DFT results

Compound	Space group	Case	Method	Remark	Result	experiment
magnesium orthosilicate	P-3m1, #164	-	r2SCAN+D3(BJ)	-	lowest zone-center optical phonon frequency (negative if imaginary) 152.8 1/cm	-
AuCrS2	P-3m1, #164	in the unit cell of AuCrSe2	DFT (PBE)	-	density of states within about 0.2 eV of the Fermi energy 0.211 states/eV per atom; average Fermi velocity 3.137 10⁵ m/s; spin polarization near EF 48.68 %; maximum local spin moment 3.127 μ_B	-
Sn4GeSi7	Pm, #6	-	GFN1-xTB (tight binding)	-	cell volume per atom 25.2 Å³ per atom	-
TaWC2	P-3m1, #164	-	DFT (PBEsol)	-	mass density 14.81 g/cm³; average nearest-neighbor distance ⟨dNN⟩ 2.216 Å; lattice parameter a 2.975 Å; unit-cell edge length c 5.688 Å; average nearest-neighbor distance at the 6-coordinate W site 2.202 Å	-
beta-HGaO2	Pmn21, #31	-	r2SCAN meta-GGA	-	average electron effective mass 0.31 m0	-
WMoTe4	-	2D form, in-plane εxx = εyy = +1.6%	HSE06@PBE	-	IP 4.94 eV	-
MgSn2GeO4	Cm, #8	-	rev-vdW-DF2	-	theoretical band-gap energy 1.12 eV	-
Tb2Co21C6	Fm-3m	-	DFT (PBE)	-	formation enthalpy 0.07 eV atom⁻¹	-
KNaCr2Se4	C2/m, #12	ferromagnetic (001) planes stacked antiferromagnetically	DFT (PBEsol)	-	mass density 4.702 g/cm³; average nearest-neighbor distance ⟨dNN⟩ 2.655 Å	-
PbZnSb4O12	P-31m	-	SevenNet-l3i5 (machine-learned potential)	-	stiffness matrix element C44 31.36 GPa	-
indium(III) iodide	P21/c, #14	-	r2SCAN+D3(BJ)	-	cell volume per atom 44.0 Å³ per atom	-
rutile-type silicon dioxide	-	-	DFT (PBEsol)	-	theoretical smallest direct gap 4.794 eV	optical gap 8.75 eV (single crystal, 290 K, optical absorption threshold)
half-Heusler TiPtGe	-	under biaxial strain of +0.8% in the (001) plane	GLLB-SC	doubtful	average electron effective mass 0.55 m0	-
half-Heusler YAuSn	-	-	HSE06 hybrid DFT	-	theoretical smallest direct gap 1.689 eV	-
Ba2PCl	R-3m	-	PET-OMat-S (machine-learned potential)	without LO-TO splitting	highest phonon wavenumber at q = 0 (without LO–TO splitting) 219 1/cm	-
CaCdZn6S8	P-42m, #111	-	PBE+D3(BJ)	without LO-TO splitting	highest phonon wavenumber at q = 0 (without LO–TO splitting) 355 1/cm	-